{"formula": "rhombohedral Zr2CrN", "sg": "R-3m", "xc": "SevenNet-0 (machine-learned potential)", "volume per atom [Å3/atom]": 16.3}
{"formula": "tetragonal LiNaSO4", "sg": "I-4", "experiment": "LiNaSO4 (P31c): volume = 11.83 Å³/atom (296 K, diffraction)", "xc": "DFT-r2SCAN", "volume per atom [Å3/atom]": 13.5}
{"formula": "orthorhombic AgAlTe2 (silver aluminum telluride)", "sg": "Pmn2_1", "case": "(100) in-plane biaxial strain of +1.6%", "experiment": "unstrained AgAlTe2 (I-42d): volume = 29.31 Å³/atom (diffraction)", "xc": "DFT-PBEsol", "volume per atom [Å3/atom]": 30.6}
{"formula": "ZrSiC2", "sg": "P3m1", "case": "at 5 GPa", "xc": "PET-OMat-S+D3(BJ) (machine-learned potential)", "volume per atom [Å3/atom]": 12.9}
{"formula": "Mo3S5Se", "sg": "P3m1", "xc": "DFT (LDA)", "volume per atom [Å3/atom]": 17.2}
{"formula": "tetragonal Mg2ScPd3", "sg": "P4/mmm", "case": "under uniaxial strain of +1.5% in the [110] direction", "xc": "r2SCAN+SOC", "volume per atom [Å3/atom]": 16.6}
{"formula": "tetragonal Rb2SeF4Br2", "sg": "I4/mmm", "xc": "DFT-PBEsol", "volume per atom [Å3/atom]": 25.7}
{"formula": "monoclinic Ge3Si6C", "sg": "Cm", "xc": "MACE-MPA-0 (machine-learned potential)", "volume per atom [Å3/atom]": 18.9}
{"formula": "monoclinic Gd3CuAg2O6", "sg": "C2/m", "xc": "MACE-MPA-0 (machine-learned potential)", "volume per atom [Å3/atom]": 17.3}
{"formula": "monoclinic Rb2HfBr4I2", "sg": "C2/m", "xc": "DFT-r2SCAN", "volume per atom [Å3/atom]": 38.2}
{"formula": "rhombohedral GaS (gallium(II) sulfide)", "sg": "R-3m", "case": "under uniaxial strain of -2% in the [11-20] direction", "experiment": "unstrained GaS (P63/mmc): volume = 21.57 Å³/atom (diffraction)", "xc": "MACE-MPA-0+D3(BJ) (machine-learned potential)", "volume per atom [Å3/atom]": 21.7}
{"formula": "trigonal Zr2SnPtSe8", "sg": "P3m1", "case": "(0001) in-plane biaxial strain of +2%", "xc": "r2SCAN+D3(BJ)", "volume per atom [Å3/atom]": 25.2}
{"formula": "TiZrV2Si2", "sg": "I4mm", "xc": "r2SCAN+SOC", "volume per atom [Å3/atom]": 15.4}
{"formula": "rhombohedral RbGeP", "sg": "R3m", "xc": "r2SCAN+D3(BJ)", "volume per atom [Å3/atom]": 26.4}
{"formula": "MgSe2", "sg": "Pnnm", "xc": "HISS+SOC", "volume per atom [Å3/atom]": 23.0}
{"formula": "orthorhombic TiW2Co", "sg": "Imm2", "xc": "HSEsol", "volume per atom [Å3/atom]": 14.5}